Computed values

ordered Na0.2Li0.8I in P3m1, #156
functional: r2SCAN+rVV10
mean atomic volume: 29.2 Å3/atom

RbLiY2Te4 in R-3m, #166
functional: r²SCAN
mean atomic volume: 33.2 Å3/atom

Ti2CO in P4/mmm, #123, NM calculation
functional: GGA-PBE
mean atomic volume: 9.9 Å3/atom

Mn3Ir2Au in P4/mmm, #123
functional: r²SCAN
mean atomic volume: 14.5 Å3/atom

Rb6V11O28 in P1
functional: r²SCAN
mean atomic volume: 15.5 Å3/atom

HfNi6Be6 in C2/m
functional: r²SCAN
mean atomic volume: 10.0 Å3/atom

Cs2Sr8S9 in R-3m
functional: r²SCAN
mean atomic volume: 30.3 Å3/atom

KSb in P2_1/c, #14
functional: r²SCAN
mean atomic volume: 38.6 Å3/atom
lab value: volume = 37.39 Å³/atom (diffraction)